Crystal & Space group & Case & Theory & Result & expt. \\
\hline
Mo3S4Se2 & - & nanosheet & LDA & calculated band gap 1.72 eV & - \\
orthorhombic Hf3ZrO8 & Amm2 & -0.8% (100) biaxial strain & PBEsol & energy relative to the unstrained cell 1.510 meV/atom; mean in-plane stress, positive in tension -2.556 GPa & - \\
hexagonal Ta3AlC2 & P63/mmc & under uniaxial strain of +1% in the [1-100] direction & PET-MAD-S 1.6 (machine-learned potential) & volume 13.2 Å³/atom & unstrained Ta3AlC2 (P63/mmc): volume = 13.32 Å³/atom (293 K, diffraction) \\
trigonal InAl3B2N6 & P3m1 & lattice parameters set to GaAl3B2N6 values & PBE & mean distance to the nearest neighbour 1.715 Å; mean distance from the In site to its 4 nearest neighbours 2.038 Å & - \\